[r²SCAN] Ba2LaAg6 (space group P6/mmm), (10-10) surface, 7.2 Å film: work function = 2.84 eV
[HSE] Sc₆Zn₅Sn (space group Cmmm), (010) facet, 7.1 Å film (remark: doubtful: it includes the strain energy of another functional's geometry): surface energy = 1.47 J/m2
[r²SCAN] TiV₂Ru (space group F-43m), v_{Ti}⁰ center, 32-atom cell: density of states within about 0.4 eV of the Fermi level = 1.171 states/eV per atom
[HSE] NaPbIrH₆ (space group F-43m), (110) facet, 7.8 Å film: surface energy = 0.25 J/m2
[mBEEF] V₂FePt₆ (space group P-62m) (remark: not the ground state; doubtful: it includes the strain energy of another functional's geometry): formation energy = -0.46 eV/atom
[DFT-LDA] Li₂IrCl₆ (space group R-3), S_{Cl} center, 4.17% S: density of states within about 0.4 eV of the Fermi level = 0.623 states/eV per atom, spin polarisation near the Fermi level = -3.03 %, net spin moment of the cell = 0.545 μB, largest spin moment on one atom = 0.191 μB
[LDA (VWN)] Pb₅SSe₄ (space group I4/m) (remark: doubtful: the gap is so narrow that the bands may be inverted): hole mass (harmonic mean over directions) = 0.112 m_e
[r²SCAN] Zn₂GaPN₄ (space group I-4), (100) facet, 11.1 Å film: electron affinity = 5.25 eV
[PBE0] beta-KSiH₃, V_{Si}⁰ center, 40-atom cell: computed widest gap near the Fermi level = 3.086 eV, computed gap between filled and empty levels = 3.086 eV
[rev-vdW-DF2] Sr2CuO3 (space group Immm), Bi substituting for Sr, 1 in 10: density of states within about 0.4 eV of the Fermi level = 0.182 states/eV per atom
[HSE] LaB2C (space group R-3m), Sc substituting for La (3-fold site), 1 in 6: substitution energy = 0.18 eV
[BEEF-vdW] K₂TlVSe₄ (space group I-42m), (001) facet, 19.1 Å film (remark: doubtful: it includes the strain energy of another functional's geometry): surface energy = 0.22 J/m2
[MACE-MPA-0 (machine-learned potential)] TiMo₃S₇Se (space group Pm), As_{S} center (site 6 of 7), 1 in 28 (remark: doubtful: it includes the strain energy of another functional's geometry): substitution energy = 1.61 eV
[HSE] Mg₄Pt₂PdAg (space group R-3m): density of states within about 0.4 eV of the Fermi level = 0.285 states/eV per atom
[r²SCAN] alpha-Ti₂O₃, Sc_{Ti} center, 1 in 16: lattice constant a = 5.103 Å, lattice constant c = 13.82 Å, mean distance from the doped site to its 6 nearest neighbours = 2.099 Å, change in volume per atom = 0.742 %
[GGA-PBEsol] TaMoIr₂Co₄ (space group Amm2), V_{Ir}⁰ center, 32-atom cell, from the pure elements: formation energy = 2.98 eV
[GGA-PBEsol] Pd₂PtAl (space group P4/mmm): bulk modulus = 212 GPa
[MACE-MPA-0 (machine-learned potential)] Sr2Ir3PtGa4 (space group P-4m2), Al substituting for Ga (site 1 of 3), 1 in 16: substitution energy = -0.40 eV
[rev-vdW-DF2] Pt3Sn2SeS9 (space group Cm), sheet, 2 layers (remark: doubtful): ionization energy = 6.04 eV
[r2SCAN+SOC] CaRh₂Ge₂ (space group I4/mmm), Zr_{Ca} center, 1 in 5: density of states within about 0.4 eV of the Fermi level = 0.398 states/eV per atom
[r2SCAN+SOC] AgCuNiSn (space group Ama2), Pd_{Cu} center, 1 in 8: density of states within about 0.4 eV of the Fermi level = 0.417 states/eV per atom
[r²SCAN] Fe4CoGe2 (space group R-3m): lattice constant a = 4.049 Å, lattice constant c = 17.95 Å
[r²SCAN] LuCuO3 (space group Pnma): formation energy = -2.25 eV/atom
[r2SCAN+D3(BJ)] InN (space group P42/mnm): volume = 16.2 Å³/atom; vs experimental value: InN (P63mc): volume = 15.39 Å³/atom (diffraction)
[HSE] MgHg₂Te₃ (space group Cmc2₁), (100) facet, 13.7 Å film: ionization energy = 5.79 eV
[vdW-DF-cx] Hf₃N₂O₃ (space group Cmc2₁), Nᵢ⁰ center, 32-atom cell: net spin moment of the cell = 1 μB, largest spin moment on one atom = 0.326 μB
[GGA-PBEsol] Pt₃Ni₅ (space group C2/m), Au_{Ni} center (next to 9 Ni and 3 Pt), 1 in 15: substitution energy = 0.30 eV
[TM] PtCuAl₆ (space group Pmmm), Zn_{Al} center (site 1 of 3), 1 in 24 (remark: doubtful: the cell isn't fully relaxed): substitution energy = 0.28 eV
[PET-OMat-S (machine-learned potential)] BeTlCl₃ (space group C2/m): formation energy = -1.48 eV/atom
[SevenNet-l3i5+D3(BJ) (machine-learned potential)] Ca₂CdO₃ (space group Immm): volume = 13.6 Å³/atom
[HSE06+D3(BJ)] Nb₃SBr₇ (space group P3m1), 2D sheet, 2 layers (remark: doubtful): ionization energy = 6.55 eV
[GGA-PBEsol] CsRb₃Mg₄P₄ (space group I4mm): mean electron effective mass = 0.18 m_e